Calculated properties

[r²SCAN] GeOsY (Pnma): formation energy = -0.57 eV per atom
[r2SCAN+U] CuNi4O5 (C2/m): calculated least direct gap = 1.93 eV
[r²SCAN] Si3Zr2 (Pmmn), (010)-oriented surface: surface energy = 1.63 J/m²
[HSE06] Ge2N2O (Cmc2_1): calculated least direct gap = 4.53 eV, density = 4.52 g/cm³, energy above competing phases = -17 meV/atom
[r2SCAN+rVV10] cubic indium(III) phosphide (F-43m), temperature: 300, grain: 20: lattice thermal conductivity in its best direction at 300 K by the Boltzmann equation in r2SCAN = 70.12 W/(m K), mean lattice thermal conductivity with one isotope of each element at 300 K by the Boltzmann equation in r2SCAN = 70.82 W/(m K), share of the heat-carrying phonons' scattering that is by four-phonon collisions at 300 K by the Boltzmann equation in r2SCAN = 34.0 %, free path beyond which half of the heat is carried at 300 K by the Boltzmann equation in r2SCAN = 721.8 nm, lattice thermal conductivity along a at 300 K by the Boltzmann equation in r2SCAN = 70.12 W/(m K), lattice thermal conductivity along b at 300 K by the Boltzmann equation in r2SCAN = 70.12 W/(m K); vs observed: thermal conductivity 0.68 W/(cm K) (300 K, n-type)
[r2SCAN+U] SmVO4 (P21/c): mean linear thermal expansion at 300 K in the full quasi-harmonic approximation by r2SCAN+U = 7.0 10⁻⁶/K, share of the positive part of the expansion at 300 K that modes with a negative Grüneisen parameter cancel, by r2SCAN+U = 2 %; vs observed: SmVO4 (I41/amd): linear thermal expansion coefficient 5.77 10⁻⁶/K (303 to 1173 K, high-temperature powder XRD)
[r²SCAN] Ti2Nb3Co4CuGe5 (C2): formation energy = -0.50 eV per atom
[r²SCAN] B2C14Ca (Cmmm): bulk modulus = 125 GPa